Simulation summary

compound  symmetry  case  method  formation energy [eV per atom]  experiment
TiAlN2  P4/mmm  -  r²SCAN  -1.52  -
Cr2ZnO4  Fd-3m  -  r²SCAN+U  -2.26  formation enthalpy -1539 kJ/mol (third-law analysis of published high-temperature equilibria)
Zn2MgSe3  Imm2  -  r²SCAN  -1.04  -
SnLaO  P4/nmm  -  r²SCAN  -2.36  -
SnIn2MgSb4  I-42m  -  HSEsol  -0.19  -
Ga3Pd2  P-3m1  NSP calculation  r²SCAN  -0.54  -
Y2SeS2  Pnma  -  vdW-DF-cx  -2.14  -
G-phase Fe16Ta6Si7  -  -  r²SCAN  -0.29  -